{"formula": "HfTe2", "sg": "P63mc", "xc": "WC", "density of states N(E) averaged over approximately EF ± 0.2 eV [states/eV per atom]": 0.281}
{"formula": "PdCuAu6", "sg": "I4/mmm", "xc": "r2SCAN", "density of states N(E) averaged over approximately EF ± 0.2 eV [states/eV per atom]": 0.321}
{"formula": "rhombohedral Te2Se", "sg": "R3m, No. 160", "case": "under 1 GPa", "xc": "PET-MAD-S 1.6+D3(BJ) (machine-learned potential)", "cell volume per atom [Å³ per atom]": 29.7}
{"formula": "orthorhombic Ni5Si", "sg": "Pmmn, No. 59", "case": "ferromagnetic configuration", "xc": "MS-PBEl", "remark": "doubtful", "net magnetic moment μ [μB/atom]": 0.28}
{"formula": "zircon-type ScVO4", "sg": "I41/amd", "xc": "PBEsol", "median optical transition energy E_med [eV]": 6.332}
{"formula": "monoclinic BaMg2Si2O7", "sg": "C2/c, No. 15", "case": "+2% strain along [100], no Poisson relaxation", "xc": "PBEsol", "static dielectric constant κ": 10.7}
{"formula": "MnGe", "sg": "P213", "case": "spins up-up-down-down", "xc": "AM05", "net magnetic moment μ [μB/atom]": 0.00, "measured": "MnGe (cubic B20 (FeSi type), P213): saturation moment per atom = 1 μB (ceramic, high-field magnetisation)"}
{"formula": "Ba3V2O8", "sg": "R-3m", "xc": "PBEsol", "CBM effective mass [m₀]": 1.95}
{"formula": "orthorhombic TaMoIr2Co4", "sg": "Amm2, No. 38", "xc": "SevenNet-0 (machine-learned potential)", "enthalpy of formation [eV per atom]": -0.25}
{"formula": "rhombohedral InGaSSe", "sg": "R3m, No. 160", "case": "under biaxial strain of -0.8% in the (0001) plane", "xc": "HSE06+D3", "lattice constant a [Å]": 3.770, "cell parameter along the c axis [Å]": 49.80, "crystal density [g/cm3]": 4.805, "mean distance to the closest neighbouring atom [Å]": 2.481, "shortest Ga–neighbor distance in the first coordination shell [Å]": 2.387, "distance from gallium to the furthest atom in its first coordination sphere [Å]": 2.629}
{"formula": "Au3Cu7", "sg": "C2/m", "case": "+2.4% uniaxial strain along [100], other dimensions held", "xc": "HISS", "density of states N(E) averaged over approximately EF ± 0.2 eV [states/eV per atom]": 0.209}
{"formula": "tetragonal U2Pt2Sn", "sg": "P4/mbm, No. 127", "xc": "r2SCAN", "net magnetic moment μ [μB/atom]": 0.90}